{"formula": "Bi1 Mg2 Sb1 Yb1", "sg": "P3m1", "case": "-0.75% [0001] uniaxial strain", "xc": "SevenNet-l3i5 (machine-learned potential)", "lowest optical phonon frequency at Γ (imaginary shown as negative) [cm^-1]": 52.47}
{"formula": "Ag1 In2 Li1 Se4", "sg": "I4̄", "xc": "PBE+D3", "elastic constant C13 [GPa]": 37.80, "elastic constant C33 [GPa]": 54.63, "elastic constant C44 [GPa]": 19.61}
{"formula": "Cd1 Mn1 O2", "sg": "R3̄m", "case": "under 5 GPa", "xc": "DFT-PBE", "mean Fermi speed [10⁵ m/s]": 2.405, "largest atomic spin magnetic moment [μB]": 4.293}
{"formula": "O2 Zr1", "sg": "Pca2₁", "case": "-3% [010] uniaxial strain", "experiment": "O2 Zr1 (Pca21): a = 5.26, b = 5.068, c = 5.077 Å (diffraction, on the paper's own axes); unstrained O2 Zr1 (phase not stated): density 6.1 g/cm³ (ceramic, hot isostatically pressed)", "xc": "DFT-PBE", "cell length a [angstrom]": 5.377, "unit-cell edge length b [angstrom]": 4.950, "length of lattice vector c [angstrom]": 5.171, "density [g/cm^3]": 5.948, "⟨d_NN⟩ [angstrom]": 2.061, "minimum distance from Zr to its nearest neighbors [angstrom]": 2.026}
{"formula": "CuZr", "sg": "Pm-3m", "case": "+3% biaxial strain in the (111) plane", "xc": "DFT-PBEsol", "mean atomic volume [Å³/atom]": 17.3}
{"formula": "Ir1 Te2", "sg": "P3̄m1", "case": "+1% (0001) biaxial strain", "xc": "r²SCAN+rVV10", "DOS near E_F (about ±0.2 eV) [states/eV per atom]": 0.547, "mean Fermi speed [10⁵ m/s]": 6.178}
{"formula": "B1 LiCl", "case": "-2% (001) biaxial strain", "xc": "DFT-r2SCAN", "E_strained − E_unstrained [meV per atom]": 3.259, "mean in-plane stress σ_∥ (positive = tensile) [GPa]": -1.657}
{"formula": "Mg1 O3 Ti1", "sg": "C2/m", "case": "+1% (001) biaxial strain", "xc": "DFT-PBE", "remark": "doubtful", "conduction-band effective mass [m_0]": 3.43}